{"formula": "Cu2O6TiW", "sg": "R3, no. 146", "xc": "PET-OMAD-S (machine-learned potential)", "remark": "doubtful", "cell volume per atom [Å³ per atom]": 10.3}
{"formula": "Br4CdPb", "case": "two-dimensional structure, in-plane strain: +1%, biaxial", "xc": "GGA-PBE", "hole conductivity effective mass (directional harmonic mean) [m₀]": 1.167, "E_strain [meV per atom]": 0.851, "average in-plane stress (tensile positive) [N/m]": 0.252}
{"formula": "YScGaN3", "sg": "I4mm", "case": "on the lattice of YScAlN3", "xc": "GGA-PBEsol", "computed energy band gap [eV]": 0.46}
{"formula": "Al4Cu15", "sg": "P4/mmm, no. 123", "case": "(001) plane strained biaxially by -2%", "xc": "EAM (force field)", "E_strain [meV per atom]": 4.100, "average in-plane stress (tensile positive) [GPa]": -2.792}
{"formula": "Cu2Hg3Pt3", "sg": "P4mm, no. 99", "xc": "GGA-PBEsol", "ΔH_f [eV atom⁻¹]": 0.03}
{"formula": "O2Si", "sg": "C2/c, no. 15", "case": "uniaxial strain ε = -0.75% along [100]", "xc": "non-SCC DFTB (tight binding)", "cell volume per atom [Å³ per atom]": 13.9, "experiment": "unstrained O2Si (P3121): volume 12.58 Å³/atom (diffraction)"}
{"formula": "β-ClNZr", "case": "(0001) plane strained biaxially by -3%", "xc": "rev-vdW-DF2", "cell volume per atom [Å³ per atom]": 16.7, "experiment": "unstrained ClNZr (R-3m): volume 17.29 Å³/atom (diffraction)"}
{"formula": "Co2GePd2Si5", "sg": "P4mm", "case": "on the lattice of Co2AgPd2Si5", "xc": "WC", "near-Fermi-level density of states (DOS, window half-width ≈ 0.2 eV) [states/eV per atom]": 0.604}
{"formula": "W2N", "sg": "P-31m", "case": "+2% biaxial strain in the (0001) plane", "xc": "GGA-PBEsol", "near-Fermi-level density of states (DOS, window half-width ≈ 0.2 eV) [states/eV per atom]": 0.455}
{"formula": "HfNTa", "sg": "Pmn21, no. 31", "case": "Pmn21 atomic arrangement with 42% mixed pairs", "xc": "LAK", "remark": "doubtful: it includes the strain energy of another functional's geometry", "configurational energy relative to the ordered Pm structure containing 50% unlike pairs [meV per atom]": 9.166}
{"formula": "Cs2S3", "sg": "Cmc21, no. 36", "xc": "SevenNet-l3i5+D3(BJ) (machine-learned potential)", "cell volume per atom [Å³ per atom]": 34.0, "experiment": "volume 34.21 Å³/atom (diffraction)"}
{"formula": "Ca4Ni5As5", "sg": "Cmcm", "xc": "GGA-PBE", "largest local magnetic moment (spin contribution) [μ_B]": 0.010}
{"formula": "ordered In0.5Ga0.5N", "sg": "P3m1, no. 156", "xc": "GLLB-SC", "computed energy band gap [eV]": 0.85, "experiment": "In0.5Ga0.5N (alloy, wurtzite, P63mc): band gap 1.75 eV (film, 295 K, optical absorption)"}
{"formula": "CaF4Fe", "sg": "I4/mcm, no. 140", "case": "under biaxial strain of +2.4% in the (001) plane, other dimensions fixed", "xc": "GGA-PBEsol", "largest local magnetic moment (spin contribution) [μ_B]": 3.648, "E_strain [meV per atom]": -1.676, "average in-plane stress (tensile positive) [GPa]": 1.532}
{"formula": "TaNbAs2", "sg": "Imm2", "case": "+1% biaxial strain in the (001) plane, other dimensions held", "xc": "r²SCAN", "remark": "without LO-TO splitting", "maximum zone-center phonon frequency (no LO-TO splitting) [cm-1]": 257}
{"formula": "ordered In1.5Ga0.5S3", "sg": "R3, no. 146", "xc": "MS2", "remark": "doubtful: it includes the strain energy of another functional's geometry", "ΔH_f [eV atom⁻¹]": -0.63}
{"formula": "Na9Sn4", "sg": "Cmcm, no. 63", "case": "(001) plane strained biaxially by +2%", "xc": "r²SCAN", "near-Fermi-level density of states (DOS, window half-width ≈ 0.4 eV) [states/eV per atom]": 0.287, "E_strain [meV per atom]": 3.931, "average in-plane stress (tensile positive) [GPa]": 1.079}
{"formula": "Co9MoTa2", "sg": "R3m, no. 160", "case": "(0001) plane strained biaxially by +1.6%", "xc": "GGA-PBEsol", "lattice parameter a [Å]": 5.147, "c-axis length [Å]": 18.22, "ρ [g cm⁻³]": 11.78, "mean nearest-neighbor separation [Å]": 2.464, "shortest bond length from Co to its first coordination sphere [Å]": 2.411, "distance from Co to its farthest first-shell neighbor [Å]": 2.737}
{"formula": "C15 LaNi2", "sg": "Fd-3m, no. 227", "xc": "GGA-PBE", "near-Fermi-level density of states (DOS, window half-width ≈ 0.2 eV) [states/eV per atom]": 0.584}
{"formula": "CdCoCrFe", "sg": "F-43m, no. 216", "xc": "PET-OMat-S (machine-learned potential)", "ΔH_f [eV atom⁻¹]": 0.51}
{"formula": "CoSn", "sg": "P63/mmc", "xc": "GGA-PBE", "DOS at E_F [states/eV per atom]": 0.713, "⟨v_F⟩ [10⁵ m/s]": 4.727, "spin polarization near E_F [%]": -32.69, "largest local magnetic moment (spin contribution) [μ_B]": 0.912}
{"formula": "AuPt", "sg": "Pm-3m, no. 221", "xc": "GGA-PBEsol", "ΔH_f [eV atom⁻¹]": 0.13}
{"formula": "CdFeTi2O6", "sg": "Pmc21", "xc": "PBE+U", "ΔH_f [eV atom⁻¹]": -2.64}
{"formula": "ordered Mg0.5Zn0.5O", "sg": "R-3m, no. 166", "case": "uniaxial strain ε = +1% along [11-20]", "xc": "PBEsol+D3", "E_strain [meV per atom]": 0.737, "σ (uniaxial, tension positive) [GPa]": 2.422}